crystal & symmetry & case & functional & result & lab value \\
\hline
tetragonal YCo$_{9}$Si$_{2}$ & No. 141 & - & r²SCAN & shear modulus 61 GPa; Young's modulus 162 GPa & - \\
orthorhombic BaH(OH) & No. 62 & temperature: 300 & Boltzmann equation in r2SCAN & mean width of the phonons, as a share of their frequency, at 300 K by the Boltzmann equation in r2SCAN 23.87 % & - \\
α-cristobalite SiO2 & P41212 & - & HSE & computed least direct gap 7.51 eV & SiO2 (P42/mnm): optical gap = 8.75 eV (single crystal, 290 K, optical absorption threshold) \\
monoclinic CuAs$_{2}$O$_{6}$ & No. 12 & - & r2SCAN+U & shear modulus 46 GPa; Young's modulus 126 GPa & - \\